DFT results

compound  space group  system  theory  remark  result  experiment
TaPtSe₄  P2/m  -  LDA  -  D(E) averaged from about 0.2 eV below to about 0.2 eV above EF 0.547 states/eV per atom  -
NaLi₂H₃  P3̄m1  under uniaxial strain of -1% in the [112̄0] direction  GGA-PBEsol  -  calculated bandgap energy 3.55 eV  -
Ba₂TiNbS₆  P3̄m1  under uniaxial strain of -1.6% in the [11̄00] direction  GGA-PBEsol  -  average Poisson strain 0.390 %  -
SiS2-type BeBr₂  -  under uniaxial strain of -1.5% in the [001] direction  PBE+D3(BJ)  -  lowest optical-branch frequency at the BZ center (negative for an imaginary mode) 49.86 cm-1; one-third of the trace of the high-frequency dielectric tensor 3.136; polarization-averaged long-wavelength refractive index 1.771  -
ordered Mg₀.₇₅Zn₀.₂₅O  Pmmm  -  HSE06@PBE  -  calculated direct band gap 5.419 eV  -
PbS₂  I4/mcm  under biaxial strain of +1% in the (100) plane, other dimensions fixed  SCAN  -  total energy per atom referenced to zero strain 1.843 meV atom⁻¹; average in-plane stress (tensile positive) 1.256 GPa  -
face-centered cubic Pd  -  -  r²SCAN  -  cell volume per atom 15.0 Å³/atom  volume = 14.75 Å³/atom (diffraction)
Rh2CdGe3  Fmm2  -  AM05  -  cell volume per atom 16.2 Å³/atom  -
ZrSeTe  -  ultrathin sheet  r2SCAN+D3(BJ)-ATM  -  ionisation energy 5.04 eV  -
Ti2Mo2CN  Imm2  +0.8% biaxial strain in the (100) plane  GGA-PBEsol  -  longest N bond length in the first coordination shell 2.119 Å; εzz (z normal to the (100) plane) -0.442 %  -
VMoSSeTe₂  P3m1  at 0.5 gigapascals  PBE+D3(BJ)  -  cell volume per atom 20.7 Å³/atom  -
NaNO3  R32  -  LDA  without LO-TO splitting  highest optical phonon frequency at Γ 1387 cm-1  NaNO3 (R-3c): highest zone-centre phonon = 1384 cm⁻¹ (powder, film, micro-Raman)
ordered In₀.₅Ga₀.₅P  P3m1  -  PET-OMat-S+D3(BJ) (machine-learned potential)  -  ΔEf -0.26 eV per atom  -
Y₂Ti₂O₃S₃  P4̄m2  -  LDA  -  D(E) averaged from about 0.2 eV below to about 0.2 eV above EF 0.641 states/eV per atom; largest local magnetic moment (spin contribution) 0.002 μB  -
Ce₂BaSnO₆  R3  -  GGA-PBEsol  without LO-TO splitting  highest optical phonon frequency at Γ 665 cm-1  -
TiV₃O₈  Imm2  -  GGA-PBE  doubtful: the cells may differ in a second way, such as a distortion that only some of them made, so their differences needn't come from the stated change  D(E) averaged from about 0.4 eV below to about 0.4 eV above EF 0.430 states/eV per atom; spin polarization near the Fermi level 84.80 %; energy relative to the ordered Cmmm structure -5.674 meV atom⁻¹  -
BaCr2F10  Fmm2  -  PBE+U  -  lattice parameter a 7.405 Å; b-axis length 10.90 Å; lattice constant c 10.88 Å  -
AlB3N4  Imm2  at 6 GPa  HSE06@PBE  -  calculated bandgap energy 4.66 eV  -
ordered Mg₀.₅Zn₀.₅O  P3m1  -  LDA  -  mh* (harmonic average over directions) 0.901 m₀  -
BaSrHf2O6  I-42m  -1% biaxial strain in the (110) plane  PBEsol0  -  calculated bandgap energy 6.03 eV  -
ordered Sn₀.₂₅Ge₀.₇₅  P6₃mc  under biaxial strain of +0.5% in the (0001) plane  GFN1-xTB (tight binding)  -  lowest optical-branch frequency at the BZ center (negative for an imaginary mode) 29.41 cm-1  -
ordered Ga₀.₅Al₀.₅N  P3m1  under uniaxial strain of +1.5% in the [11̄00] direction  GGA-PBEsol  -  lowest optical-branch frequency at the BZ center (negative for an imaginary mode) 180.8 cm-1  -
Al3As2Sb  Imm2  +2% biaxial strain in the (001) plane  GGA-PBEsol  -  cell volume per atom 25.4 Å³/atom  -
MoOSe  P2₁3  -  GGA-PBEsol  without LO-TO splitting  highest optical phonon frequency at Γ 463 cm-1  -
Sn₂Ge₂SeS  P4mm  -  PET-OMAD-S (machine-learned potential)  -  lowest optical-branch frequency at the BZ center (negative for an imaginary mode) -83.40 cm-1  -
WMoO₂S₂  P6̄m2  at 2 gigapascals  GGA-PBE  -  D(E) averaged from about 0.2 eV below to about 0.2 eV above EF 0.113 states/eV per atom  -
ordered NiGe₀.₂₅Si₀.₇₅  P2₁  -  GGA-PBEsol  -  lattice parameter a 5.205 Å; b-axis length 5.596 Å; lattice constant c 6.672 Å; crystal density 6.694 g/cm^3; average nearest-neighbor distance 2.279 Å; conventional unit cell angle β 90.02 deg  -
Ba₂AuSbS₄  Pmmm  at 1.5 gigapascals  r2SCAN+D3(BJ)  -  cell volume per atom 27.3 Å³/atom  -
ordered Sc₀.₅In₀.₅N  R3̄m  under biaxial strain of +1% in the (0001) plane, other dimensions fixed  GGA-PBEsol  -  total energy per atom referenced to zero strain 3.529 meV atom⁻¹; average in-plane stress (tensile positive) 4.606 GPa  -
InTe  -  ultrathin sheet, under an in-plane biaxial strain of +2%  GGA-PBEsol  -  conduction band minimum below the vacuum level 4.11 eV  -
TiNbCo₄  F4̄3m  under biaxial strain of +2.4% in the (111) plane  GGA-PBEsol  -  lattice parameter a 6.682 Å; crystal density 8.392 g/cm^3; average nearest-neighbor distance 2.452 Å; minimum first-shell coordination distance d_min of Nb 2.724 Å; longest Nb bond length in the first coordination shell 2.910 Å; εzz (z normal to the (111) plane) -1.515 %  -
Eu₃Ni₃Sb₄  I4̄3d  -  PBE+U  -  largest local magnetic moment (spin contribution) 6.700 μB  -